compound; space group; measured; theory; remark; calculated energy band gap [eV]
rhombohedral Nb₂PbO₆; #160; -; hybrid DFT (HSE06); -; 4.02
MgCa₂As₂; #36; -; hybrid DFT (HSE06); -; 1.90
CuMnHfS4; Imma; -; DFT (r2SCAN); -; 0.00
SrMg2NiF8; Cmmm; -; hybrid DFT (HSE06); -; 6.50
HgCuGeF₆; #5; -; hybrid DFT (HSE06); -; 0.00
Cs₂H₂F; #12; -; hybrid DFT (HSE06); -; 3.29
ZrMnBa₂Te₅; #36; -; hybrid DFT (HSE06); -; 0.69
Pt₂ZnRb₂O₆; #12; -; hybrid DFT (HSE06); -; 3.60
ZnMgS₂; #122; -; hybrid DFT (HSE06); -; 3.94
YMnGa4; Cmcm; -; DFT (r2SCAN); -; 0.00
AgH₄Te; #12; -; r2SCAN+rVV10; -; 0.20
SnCuBaP; #129; -; r2SCAN+rVV10; -; 0.00
Al₁₅Pt₇Ti₈; #44; -; DFT (r2SCAN); -; 0.00
ScTc2O8Cl; P-3m1; -; hybrid DFT (HSE06); -; 2.85
MnLi₅I₈; #65; -; hybrid DFT (HSE06); -; 0.33
Pu₂CeK₃O₉; #8; -; DFT (r2SCAN); -; 0.60
Ag₅KCl₈; #2; -; hybrid DFT (HSE06); -; 0.56
Cs2WF6; P-3m1; -; hybrid DFT (HSE06); -; 2.02
Rb7EuFe6O2(PO4)8; P-1; -; r2SCAN+U; -; 0.49
K3AgMn2Cl8; P-3m1; -; hybrid DFT (HSE06); -; 4.19
InMg₂Ca₃; #123; -; DFT (r2SCAN); -; 0.00
AlInMnS₄; #82; -; GW (G0W0 from r2SCAN); -; 3.54
Ba2ErCu3O6; P4/mmm; -; hybrid DFT (HSE06); 4f levels left out; 2.41
anticotunnite Rb₂S; -; -; hybrid DFT (HSE06); -; 3.12
U₂RaO₇; #141; -; hybrid DFT (HSE06); -; 4.06
MnZn₄S₅; #8; -; hybrid DFT (HSE06); -; 3.36
CrNaK₂O₄; #82; -; r2SCAN+U; -; 0.69
AuAg₄F; #123; -; DFT (r2SCAN); -; 0.00
ZnGeO3; C2/c; -; hybrid DFT (HSE06); -; 3.87
Li2B6O9F2; Cc; -; hybrid DFT (HSE06); -; 8.11
YRbS₂; #166; YRbS2 (R-3m): band gap = 4.04 eV (doped, band edge in photoluminescence excitation); GW (G0W0 from r2SCAN); -; 4.06
Ca₂AsN₃; #64; -; hybrid DFT (HSE06); -; 4.02